Calculated properties

Crystal & Space group & Case & Method & Average volume per atom [Å³/atom] & experiment \\
\hline
rhombohedral aluminium nitride (AlN) & R3m & -0.8% [0001] uniaxial strain & PBEsol+D3(BJ) & 10 & unstrained AlN (P63mc): volume = 10.43 Å³/atom (diffraction) \\
rhombohedral indium aluminum antimonide In4Al3Sb7 & R3m & - & DFT (PBEsol) & 32 & - \\
monoclinic indium aluminum sulfide InAlS3 & C2/m & - & HSE06+D3(BJ) & 22 & - \\
orthorhombic CGeSi2 & Fmm2 & - & GFN1-xTB (tight binding) & 18 & - \\